{"compound": "AlGa2N3", "space_group": "P3m1", "system": "uniaxial [0001] strain of +2.4%, laterally clamped", "experiment": "AlGa2N3 (alloy, P63mc): band gap 4.09 eV (film, photoluminescence peak)", "method": "revPBE", "calculated smallest valence-to-conduction band gap at the same k-point [eV]": 1.728}
{"compound": "Al2AsSb", "space_group": "P3m1", "method": "GW (G0W0@PBE)", "calculated smallest valence-to-conduction band gap at the same k-point [eV]": 0.995}